{"compound": "Cr₇Pb", "space_group": "#139", "system": "cell parameters taken from Cr₇Ga", "method": "SOGGA", "remark": "doubtful", "magnetization M [μB per atom]": 0.13}
{"compound": "FeIr4", "space_group": "C2/m", "method": "LDA", "magnetization M [μB per atom]": 0.00}
{"compound": "CoCu₃Fe₂", "space_group": "#6", "method": "PBEsol", "magnetization M [μB per atom]": 1.09}
{"compound": "FeMn₃Sc₂", "space_group": "#194", "method": "LDA", "magnetization M [μB per atom]": 0.19}
{"compound": "ordered Co₂Si₀.₅Ge₀.₅", "space_group": "#31", "method": "r2SCAN", "magnetization M [μB per atom]": 0.53}
{"compound": "CaMnO₆W", "space_group": "#149", "method": "WC", "magnetization M [μB per atom]": 0.33}
{"compound": "Co₄RuSi₅", "space_group": "#65", "method": "PBEsol", "magnetization M [μB per atom]": 0.17}
{"compound": "karelianite (O₃V₂)", "system": "under biaxial strain of -1% in the (112̄0) plane", "method": "r2SCAN", "magnetization M [μB per atom]": 0.80}
{"compound": "Co₂Pt₇", "space_group": "#162", "method": "PBEsol", "magnetization M [μB per atom]": 0.67}
{"compound": "Fe₂Te₃", "space_group": "#148", "method": "HSE06", "magnetization M [μB per atom]": 0.70}
{"compound": "CrH₆LiRb₂", "space_group": "#164", "method": "PBEsol", "magnetization M [μB per atom]": 0.30}
{"compound": "IrLi₄O₄", "space_group": "#87", "method": "r2SCAN", "remark": "not the ground state", "magnetization M [μB per atom]": 0.33}
{"compound": "Cl₃FFeTl₂", "space_group": "#71", "method": "r2SCAN", "remark": "not the ground state", "magnetization M [μB per atom]": 0.57}
{"compound": "K4Co7O16", "space_group": "P21", "method": "vdW-DF2", "magnetization M [μB per atom]": 0.41}
{"compound": "F₆GaKNi", "space_group": "#149", "system": "spin-parallel state", "method": "LDA (VWN)", "magnetization M [μB per atom]": 0.22}
{"compound": "CoPd₅", "space_group": "#187", "system": "under biaxial strain of +0.8% in the (0001) plane", "method": "vdW-DF", "magnetization M [μB per atom]": 0.53}
{"compound": "CoFePt₂", "space_group": "#44", "method": "SOGGA", "magnetization M [μB per atom]": 1.38}
{"compound": "AuHgNi₁₀", "space_group": "#12", "system": "+4.5% shear, axes [010] and [100]", "method": "r2SCAN", "magnetization M [μB per atom]": 0.56}
{"compound": "Mg₇NiO₈", "space_group": "#123", "method": "PBEsol", "magnetization M [μB per atom]": 0.11}
{"compound": "CeCo2Ga2", "space_group": "I4/mmm", "method": "r2SCAN", "magnetization M [μB per atom]": 0.14}
{"compound": "Fe₅Ge", "space_group": "#123", "method": "r²SCAN+SOC", "magnetization M [μB per atom]": 2.16}
{"compound": "Co₂₁NiPt₂", "space_group": "#71", "system": "under an applied pressure of 3 GPa", "method": "r2SCAN", "magnetization M [μB per atom]": 1.70}
{"compound": "SrFe2Ga5", "space_group": "Immm", "method": "r2SCAN", "magnetization M [μB per atom]": 0.56}
{"compound": "Fe₅Si₇", "space_group": "#107", "method": "r2SCAN", "magnetization M [μB per atom]": 0.44}
{"compound": "AlO₆V₂", "space_group": "#12", "method": "r2SCAN", "magnetization M [μB per atom]": 0.11}
{"compound": "IrSiU", "space_group": "#62", "method": "r2SCAN", "magnetization M [μB per atom]": 0.59}
{"compound": "Fe₇InN₂", "space_group": "#225", "method": "r2SCAN", "magnetization M [μB per atom]": 1.70}
{"compound": "double perovskite Ba₂CoO₆W", "method": "LDA", "magnetization M [μB per atom]": 0.30, "expt.": "saturation moment per atom 0.21 μB (in a saturating field, 1.6 K, pulsed-field magnetization)"}
{"compound": "Cu₃Ni₂", "space_group": "#71", "system": "under biaxial strain of -1% in the (100) plane", "method": "PBEsol", "magnetization M [μB per atom]": 0.00}
{"compound": "FeIn₃Ir₄", "space_group": "#123", "method": "HSE06", "magnetization M [μB per atom]": 0.59}
{"compound": "HfTiVTe6", "space_group": "P3m1", "system": "+0.8% biaxial strain in the (0001) plane", "method": "LDA", "magnetization M [μB per atom]": 0.14}
{"compound": "Co₂InY", "space_group": "#194", "method": "PBEsol+SOC", "magnetization M [μB per atom]": 0.44}